DFT results

| Formula | Symmetry | System | Method | Calculated band gap [eV] | observed |
|---|---|---|---|---|---|
| BaHfWN4 | P21/m | (100) surface, 10.8 Å film | mTASK | 2.9 | - |
| PSi | R-3m | sheet, layer count 2 | r2SCAN+D3(BJ) | 1.3 | bulk PSi (Cmc21): band gap 1.71 eV |
| K5AuO2Te | P4/mmm | - | HSE06 | 2.5 | - |
| BaHMgP | P3m1 | - | DD-RSH-CAM | 2.8 | - |
| CdPbSe3Sn2Te | Pmmm | - | MS-PBEl | 0.0 | - |
| GeMg4Se8Si | F-43m | - | PBEsol+D3 | 0.0 | - |
| CMg2NTi4(11-20) slab | P-3m1 | 4.6 Å slab | PBEsol | 0.0 | - |
| Ca2GePt2Si | P2_1 | - | rev-vdW-DF2 | 0.0 | - |